Computed values

At the DFT (PBEsol) level, FeNi3B2 (Fmm2) (remark: not the ground state) shows a calculated E_gap of 0.0 eV. According to HISS, Al₃GaO₆ (Pc, no. 7) (uniaxial strain ∥ [010]: -2%) has a calculated E_gap of 7.6 eV. Measurements on Al3GaO6 (alloy, R-3c) find a band gap of 7.88 eV (film, XPS energy-loss onset).